DFT-r2SCAN gives MgZnHf2O6 [R3] (-0.8% biaxial strain in the (0001) plane) an energy difference ΔE with respect to the unstrained lattice of 1.983 meV per atom and a mean in-plane normal stress in the tension-positive convention of -3.296 GPa.

DFT-PBE predicts that ordered Ge1.5Si1.5N4 [P-6] (at p = 15 GPa) has a calculated VBM–CBM gap of 3.65 eV.

DFT-PBE gives HfTi3N4 [Cmmm] (+2% biaxial strain in the (001) plane, other dimensions held) a calculated VBM–CBM gap of 0.00 eV.

Tersoff (force field) gives ordered Ge0.1Si0.9 [Cm] (at p = 3 GPa) a cell volume per atom of 19.7 Å³ per atom.

DFT-PBE predicts that Mn11IrRh3 [Fm-3m] has a largest local magnetic moment (spin contribution) of 3.420 μB.

PBEsol+D3(BJ) predicts that In4P2AsSb [R3m] has a formation energy per atom of -0.08 eV per atom.

DFT-PBEsol gives Hf4SnO10 [C2/m] a mass per unit volume of 10.33 g cm⁻³, a nearest-neighbor distance averaged over all atoms of 2.171 Å, a cell parameter a of 11.86 Å, a length of lattice vector b of 3.539 Å, a unit cell dimension c of 8.767 Å and a conventional unit cell angle β of 119.8 degrees.

DFT-PBEsol predicts that Ru3Pt [Imm2] (+2.25% biaxial strain parallel to (001), zero out-of-plane strain) has a calculated VBM–CBM gap of 0.00 eV.

DFT-PBEsol gives Cs2AuSbI6 [P4/mmm] a calculated VBM–CBM gap of 0.00 eV.

DFT-PBE gives Ta2VC3 [Immm] a cell volume per atom of 10.6 Å³ per atom.

WC gives ilmenite-type manganese(II) titanate (fixed ZnTiO3 cell) (remark: doubtful) a mh* (harmonic average over directions) of 1.712 m_0.

DFT (LDA) gives BaRh2P2 [I4/mmm] a DOS within ~0.2 eV of EF of 0.688 states/eV per atom.

AM05 gives TaVO5 [P21/m] (under +4.5% shear between [100] and [010]) a mh* (harmonic average over directions) of 2.495 m_0.

r2SCANh gives TlGaPAs [Ima2] (remark: doubtful: it includes the strain energy of another functional's geometry) a ΔE vs. Pmm2 order of 1.231 meV per atom.

PBE0 gives zinc-blende magnesium selenide [F-43m] a calculated VBM–CBM gap of 4.31 eV. As measured, MgSe (F-43m) has a band gap of 4.05 eV (zinc blende, 300 K).

DFT-r2SCAN gives RbVCl3 [P63/mmc] a largest local magnetic moment (spin contribution) of 2.508 μB. Measurements on it find an ordered moment of 2.3 μB (for V, extrapolated to 0 K).

DFT-PBEsol gives AuScSSe [R3m] (remark: doubtful: it includes the strain energy of another functional's geometry) a formation energy per atom of -0.95 eV per atom.

DFT-PBE predicts that zinc-blende tin carbide has a cell volume per atom of 16.5 Å³ per atom.

DFT-PBE predicts that CsGaBrF2 [Imm2] has a formation energy per atom of -2.09 eV per atom.

SevenNet-l3i5 (machine-learned potential) gives TiAlN2 [P-4m2] an elastic stiffness coefficient c44 of 80.75 GPa, a polycrystalline Poisson's ratio ν (Hill average) of 0.349, a longitudinal sound velocity vl (polycrystalline) of 8.909 km s⁻¹, a shear sound speed (polycrystalline) of 4.292 km s⁻¹ and a Debye temperature from elastic constants of 636.2 K.

MACE-MPA-0 (machine-learned potential) gives SnNbGe2 [P-4m2] a lowest optical phonon frequency at Γ (imaginary shown as negative) of 20.71 cm-1.

optB88-vdW predicts that BAl3P2As2 [P3m1] has a CBM effective mass of 0.14 m_0.

rVV10 gives tungsten trisulphide [P6/mmm] (remark: doubtful: it includes the strain energy of another functional's geometry) an energy difference ΔE with respect to the P4/nmm phase of 49.45 meV per atom.

DFT-PBEsol predicts that rock-salt titanium mononitride [Fm-3m] has an elastic stiffness coefficient c44 of 169.2 GPa. As measured, TiN (Fm-3m) has a C44 of 163 GPa (cubic).

r2SCANh gives TiCoBi [F-43m] (fixed ZrCoBi cell) a calculated VBM–CBM gap of 1.29 eV.

DFT-PBEsol predicts that MgGeFe4O8 [F-43m] (without spin polarization) has a DOS within ~0.4 eV of EF of 1.137 states/eV per atom.

non-SCC DFTB+LJ (tight binding) gives h-boron nitride (uniaxial ε_[0001] = +3%, ε⊥ = 0) a calculated direct gap Eg,dir of 3.516 eV. In experiments on BN (hexagonal (h-BN), P63/mmc), the smallest direct gap is 6.4 eV (film, 300 K, photocurrent spectroscopy).

PET-MAD-S 1.6 (machine-learned potential) predicts that Hf3Ru2 [P63/m] has a lowest optical phonon frequency at Γ (imaginary shown as negative) of 14.62 cm-1.

rev-vdW-DF2 predicts that As4SeO [Pc] has a cell volume per atom of 20.4 Å³ per atom.

DFT-PBEsol gives Ag3Cu2CoSn2 [R3m] a mass per unit volume of 9.721 g cm⁻³, a nearest-neighbor distance averaged over all atoms of 2.688 Å, a cell parameter a of 4.466 Å, a unit cell dimension c of 22.16 Å and a Co-site bond length averaged over the 8 nearest neighbours of 2.720 Å.

DFT-PBE gives sodium sulphate-III a mh* (harmonic average over directions) of 3.780 m_0.

MEAM (force field) predicts that CrCo2 [I4/mmm] (remark: without LO-TO splitting) has an ω_max(Γ) of 217 cm-1.